Within MEAM (force field), intermetallic Fe₂CoNi₉ [P4/mmm] is found to have a polycrystalline shear modulus in the Voigt-Reuss-Hill approximation of 92.83 GPa, a Young's modulus (Voigt–Reuss–Hill average) of 239.1 GPa, an elastic stiffness coefficient c11 of 277.1 GPa, an elastic stiffness coefficient c12 of 143.6 GPa, an elastic stiffness coefficient c13 of 142.8 GPa and an elastic stiffness coefficient c33 of 279.2 GPa.
Ba₂LaTaO₆ (barium lanthanum tantalum oxide) [C2/m] was studied in HSE06, where its calculated E_gap equals 5.10 eV.
Hg7Se6Te [R3m] was studied in PBEsol, where its heat of formation equals -0.18 eV atom⁻¹.
Within PBEsol, zincblende SiSn ((111)-plane biaxial strain: -0.75%) is found to have a lowest optical phonon frequency at Γ (imaginary shown as negative) of 346.9 cm-1.
Within HSE06, Ca₄Zn₂N₂BiSb [P4/mmm] (+3% shear, axes [001] and [110]) is found to have a DOS near EF (about ±0.2 eV) of 0.066 states/eV per atom.
intermetallic Co₆PtNi [Pmm2] was studied in MACE-MPA-0 (machine-learned potential) (remark: without LO-TO splitting), where its maximum zone-center phonon frequency (no LO-TO splitting) equals 280 cm-1.
Mg₂Y₂MnS₆ (magnesium yttrium manganese sulfide) [C2/m] was studied in HSE06, where its calculated E_gap equals 2.37 eV.
Within r2SCAN, GdI₃O₉ [P2₁/c] is found to have an average volume per atom of 15.3 Å³/atom. In experiments on GdI3O9 (P21/c), the volume is 15.49 Å³/atom (diffraction).
Within HSE06, Pb₂Hf₂ZrO₈ (lead hafnium zirconium oxide) [C2/m] (at 5 GPa) is found to have a calculated minimum direct band gap of 4.590 eV and a 50th-percentile optical transition energy of 8.577 eV.
Within r2SCAN+rVV10, CoRu₂Sb (cobalt ruthenium antimonide) [Fm3̄m] ((111)-plane biaxial strain: +2%) is found to have a magnetic moment per atom of 0.61 Bohr magnetons per atom.
Within HSE06, CoGe2 [P42/mnm] (+3% biaxial strain in the (001) plane) is found to have a DOS near EF (about ±0.2 eV) of 0.345 states/eV per atom, an E_strained − E_unstrained of 16.85 meV per atom and a half-trace of the in-plane stress tensor (compression negative) of 5.399 GPa.
Within HSE06, MgRuO₄ (magnesium ruthenium oxide) [I4₁/a] is found to have a highest spin magnetic moment among all atomic sites of 1.180 μB.
Within r2SCAN+D3(BJ), C₆H₁₀F₆N₂Si [P2/c] (at 8 GPa) is found to have a hole eff. mass (directional harmonic avg.) of 3.239 m_e.
Within rSCAN, BaSc₂FeO₆ (barium scandium iron oxide) [R3̄] (remark: doubtful: it includes the strain energy of another functional's geometry) is found to have a heat of formation of -2.78 eV atom⁻¹.
TiCo2Ni [I-4m2] was studied in PBEsol, where its average volume per atom equals 11.3 Å³/atom.
Cu5Ni3 [Cmmm] was studied in r2SCAN, where its lattice parameter a equals 7.069 Å, its b-axis length equals 7.082 Å, its unit cell dimension c equals 3.524 Å, its ρ_calc equals 9.295 g/cm^3 and its mean nearest-neighbor separation equals 2.487 Å.
Ba2SrTi3O9 [Cm] (+4.5% shear strain between [001] and [100]) was studied in PET-OMat-S+D3(BJ) (machine-learned potential), where its E_strained − E_unstrained equals 5.936 meV per atom and its shear stress equals 3.933 GPa.
Ta2PtSi2 [Immm] was studied in HSE06 (remark: doubtful: it includes the strain energy of another functional's geometry), where its heat of formation equals -0.74 eV atom⁻¹.
Within r2SCAN, YbFe₂Ge₂ (ytterbium iron germanide) [I4/mmm] (↑↓↑↓ spin stacking of (110) planes) (remark: doubtful) is found to have a ρ_calc of 8.516 g/cm^3 and a mean nearest-neighbor separation of 2.545 Å.
Within r2SCAN, intermetallic CrRu₂Ir₆ [C2/m] ((001)-plane biaxial strain: +0.8%) is found to have a lattice parameter a of 14.17 Å, a b-axis length of 2.729 Å, a unit cell dimension c of 6.691 Å, a ρ_calc of 18.62 g/cm^3, a mean nearest-neighbor separation of 2.632 Å and a shortest bond length from Ru to its first coordination sphere of 2.604 Å.
C2H8ClN [C2/m] was studied in ωB97X, where its calculated minimum direct band gap equals 11.75 eV.
Within v2-sregTM, Ti₅Si (titanium silicide) [R32] is found to have a calculated E_gap of 0.00 eV.
Within SevenNet-l3i5 (machine-learned potential), LaLuAg₂O₆ (lanthanum lutetium silver oxide) [R32] is found to have a heat of formation of -1.62 eV atom⁻¹.
Within PBEsol+SOC, intermetallic MnCo₇ [P6̄m2] (remark: doubtful) is found to have a DOS near EF (about ±0.2 eV) of 0.950 states/eV per atom, a highest spin magnetic moment among all atomic sites of 2.388 μB and a largest orbital moment magnitude on any atom of 0.065 μB.
HfNiC2 [P4/nmm] was studied in WC, where its heat of formation equals -0.36 eV atom⁻¹.
Within HSEsol, intermetallic MnFe₂PdNi₂ [P4mm] (remark: doubtful: it relaxed to a cell whose proportions differ from the given one's by over 8%) is found to have a DOS near EF (about ±0.2 eV) of 0.334 states/eV per atom, a spin polarisation near the Fermi level of -36.57 % and a highest spin magnetic moment among all atomic sites of 4.223 μB.
Within PBEsol, In5GaP2As4 [P4mm] (at 1.5 GPa) is found to have an average volume per atom of 20.9 Å³/atom.
Cr2PdS6 [P-31m] (at 2 GPa) was studied in PBEsol+SOC, where its DOS near EF (about ±0.2 eV) equals 0.515 states/eV per atom, its highest spin magnetic moment among all atomic sites equals 2.259 μB and its largest orbital moment magnitude on any atom equals 0.026 μB.
Zn₂LiGaSe₄ (zinc lithium gallium selenide) [Amm2] was studied in PBE0, where its calculated E_gap equals 1.87 eV.
Within EAM (force field), W2Ta3Ni [P4/mmm] (+4.5% shear strain between [001] and [100]) is found to have an E_strained − E_unstrained of 10.81 meV per atom and a shear stress of 4.753 GPa.
Within PBEsol, Sn₃AsO₄F₃ [R3] is found to have a heat of formation of -1.71 eV atom⁻¹.
Within r2SCAN+D4, PF₃ [Ama2] (remark: doubtful) is found to have a hole eff. mass (directional harmonic avg.) of 5.231 m_e.